Within PBEsol, Ru2Ni2CuAl5 (space group P2/m) (+1.2% uniaxial strain along [001]) is found to have a density of states N(E) averaged over approximately EF ± 0.2 eV of 0.347 states/eV per atom and a strain-induced change in total energy of 1.063 meV per atom.
Within r2SCAN, CuAlTi2 (space group P4mm) (lattice parameters set to Ti2CoCu values) is found to have a density of states N(E) averaged over approximately EF ± 0.2 eV of 0.786 states/eV per atom and an average Fermi velocity of 2.959 10⁵ m/s.
Within r2SCAN, ThSbS (space group P4/nmm) is found to have a density of states N(E) averaged over approximately EF ± 0.2 eV of 0.396 states/eV per atom.
MnP-type iron(III) phosphide (space group Pnma) was studied in PBEsol (remark: not the ground state), where its density of states N(E) averaged over approximately EF ± 0.2 eV equals 0.454 states/eV per atom, its spin polarization ratio near the Fermi energy equals -41.10 % and its largest on-site spin moment equals 0.376 Bohr magnetons. When FeP (Pnma) is measured, the ordered moment is 0.4 μB (for Fe, roughly, by neutron diffraction).